First-principles data

TeO3 (tellurium trioxide) [P-42_1c, No. 114], pressurized to 2 GPa
functional: r²SCAN+D3(BJ)
volume: 11.7 Å³/atom
experimental value: TeO3 (R-3c) at ambient pressure: volume = 11.35 Å³/atom (diffraction)

MoB [I41/amd], -3% uniaxial strain along [001]
functional: GGA-PBEsol
volume: 10.0 Å³/atom
experimental value: unstrained MoB (I41/amd): volume = 10.23 Å³/atom (diffraction)

BiNbO4 (bismuth niobate) [I4_1/amd, No. 141]
functional: GGA-PBEsol
volume: 15.5 Å³/atom
experimental value: BiNbO4 (P-1): volume = 13.55 Å³/atom (diffraction)

ordered Ge0.5Sn0.5Se0.75Te0.25 [P4mm, No. 99]
functional: GGA-PBEsol
volume: 25.3 Å³/atom